Simulation summary

Crystal	Space group	System	Method	Remark	Result	lab value
tetragonal Al2GaBAs4	#111	-	LDA	-	average electron effective mass 0.23 mₑ	-
tetragonal CoNiAl2	#123	-	GGA-PBEsol	-	magnetization M 0.10 μB per atom	-
cubic HgSO4	#216	-	HSE03	-	calculated E_gap 3.35 eV	HgSO4 (Pmn21): band gap = 4.13 eV (298 K, UV-Vis-NIR transmittance)
tetragonal Sb2AlAs3	#119	-	MS2	-	cell volume per atom 27.7 Å³/atom	-
MoC	F-43m	-	r²SCAN	-	near-Fermi-level density of states (DOS, window half-width ≈ 0.2 eV) 0.612 states/eV per atom; mean carrier speed at the Fermi energy 3.781 10⁵ m/s	-
tetragonal Cu2GaVSe4	#82	-	HSEsol	-	calculated E_gap 1.69 eV	-
alpha-GeTe	-	at a pressure of 6 GPa	SevenNet-l3i5 (machine-learned potential)	doubtful; without LO-TO splitting	highest-frequency Γ mode without LO–TO splitting 33 1/cm	GeTe (R3m) at ambient pressure: highest zone-centre phonon = 123 cm⁻¹ (Raman)
inverse spinel MgGa2O4	#74	uniaxially strained by -0.8% along [010]	GFN1-xTB (tight binding)	-	cell volume per atom 10.6 Å³/atom	-
Co3Ni3Cu2	Pmm2	+2% biaxial strain in the (100) plane	PET-OMat-S (machine-learned potential)	-	strain energy per atom 9.184 meV atom⁻¹; average in-plane normal stress (+ tensile, − compressive) 6.486 GPa	-
monoclinic YScIn2N4	#10	-	PET-OMat-S (machine-learned potential)	-	G_Hill 85.18 GPa; Hill-averaged Young's modulus 217.2 GPa	-
hexagonal Ru2SiO	#187	-	GGA-PBE	doubtful: it includes the strain energy of another functional's geometry	formation enthalpy -0.17 eV atom⁻¹	-
PbGeF8	C2/m	-	PET-MAD-S 1.6+D3(BJ) (machine-learned potential)	-	cell volume per atom 13.0 Å³/atom	-
B2 CdAg	-	keeping the MgAg lattice	GGA-PBEsol	without LO-TO splitting	highest-frequency Γ mode without LO–TO splitting 146 1/cm	-
trigonal ordered InTe0.25Se0.25S0.5	#156	-	PBE+D3(BJ)	-	cell parameter a 4.037 Å; cell parameter along the c axis 16.53 Å; D_calc 5.195 g/cm3; mean nearest-neighbour (NN) spacing 2.650 Å; d_min(S–first shell) 2.577 Å; longest S bond length in the first coordination shell 2.578 Å	-
Mg4ZnO5	C2/m	-	MACE-MPA-0 (machine-learned potential)	-	formation enthalpy -2.56 eV atom⁻¹	-
AgAlO2	P63/mmc	-	SevenNet-l3i5 (machine-learned potential)	without LO-TO splitting	highest-frequency Γ mode without LO–TO splitting 681 1/cm	AgAlO2 (3-layer polytype, R-3m): highest zone-centre phonon = 711 cm⁻¹ (powder, Raman)
ZrSi5C6	P3m1	-	GGA-PBE	doubtful	mean clamped-ion dielectric constant 10.60; directionally averaged long-wavelength refractive index 3.255	-
GaP	-	keeping the GaAs lattice	GW (G₀W₀@PBE)	-	calculated direct band gap 1.133 eV	unstrained GaP (zincblende, F-43m): smallest direct gap = 2.78 eV (300 K, at zone centre)
rhombohedral ordered Al0.5In0.5GaS3	#146	-	r2SCANh	-	calculated direct band gap 2.268 eV	-
tetragonal ordered Hg0.8Mg0.2Se0.2Te0.8	#82	uniaxially strained by +0.75% along [110]	GGA-PBE	-	cell volume per atom 35.1 Å³/atom	-
orthorhombic AuAg2In3	#42	-	MACE-MPA-0 (machine-learned potential)	-	formation enthalpy -0.03 eV atom⁻¹	-
trigonal CdH2O2	#164	-	r2SCAN+rVV10	-	calculated E_gap 2.18 eV	CdH2O2 (P-3m1): band gap = 4.45 eV (nanostructure, 40 nm, optical absorption)
2H-Si	-	-	GW (G₀W₀@PBE)	-	calculated E_gap 0.90 eV	band gap = 1.2 eV (4-layer polytype, optical transmission)
trigonal Mo3RuPd2Si3	#156	-	PET-OMat-S (machine-learned potential)	-	K0 169 GPa	-